With r2SCAN meta-GGA, we obtain for tetragonal ordered Hg0.5Zn0.5Te (space group #122) (at 4.5 GPa) (remark: without LO-TO splitting) a maximum zone-center phonon frequency (no LO-TO splitting) of 210 1/cm. Calculations on rhombohedral P1 S3 Sn1 (space group #148) with rVV10 (remark: without LO-TO splitting) yield a maximum zone-center phonon frequency (no LO-TO splitting) of 517 1/cm. Calculations on monoclinic Ca6 S5 Se1 (space group #12) (uniaxial strain ε = -3% along [100]) with r2SCAN meta-GGA yield a longest center-to-vertex distance in the Ca coordination polyhedron of 2.909 Å and a ⟨ε_⊥⟩ of 0.746 %. Calculations on monoclinic ordered Mg0.25Cd0.5Hg0.25S (space group #6) with DFT (PBEsol) (remark: without LO-TO splitting) yield a maximum zone-center phonon frequency (no LO-TO splitting) of 334 1/cm. With HSE06 hybrid DFT, we obtain for tetragonal Cu3 Mo2 Ni1 Ti6 (space group #107) (remark: doubtful: the cell and its end members may not have kept one structure) a mixing energy relative to Ti3MoCu2 and Ti3MoNi2 in the P4/mmm structure of 3.495 meV per atom. Calculations on ScGaAlN3 (space group Imm2) (-1.5% uniaxial strain along [010]) with WC yield a computed minimum direct energy gap of 1.991 eV. With HSE06 hybrid DFT, we obtain for hexagonal Li2 Te1 (space group #194) an atomic volume of 22.8 Å3/atom. Experiment gives Li2 Te1 (Fm-3m) a volume of 22.93 Å³/atom (diffraction). Calculations on ω-Nb (uniaxial strain ε = -1.5% along [1-100]) with HSE06 hybrid DFT yield a computed bandgap of 0.00 eV. In the lab, unstrained Nb (Im-3m) shows a band gap of 0 eV (a metal, no gap). With r2SCAN+D3(BJ), we obtain for rhombohedral As1 At3 (space group #148) (remark: without LO-TO splitting) a maximum zone-center phonon frequency (no LO-TO splitting) of 179 1/cm. Calculations on NiAlGe (space group F-43m) (+1.6% uniaxial strain along [110]) with WC yield a computed bandgap of 0.00 eV. Calculations on Ba3Y (space group Fm-3m) with PET-OMat-S (machine-learned potential) yield a formation enthalpy of 0.22 eV atom⁻¹. With HISS, we obtain for trigonal Ba1 Bi2 La1 Ni2 (space group #164) an atomic volume of 27.0 Å3/atom.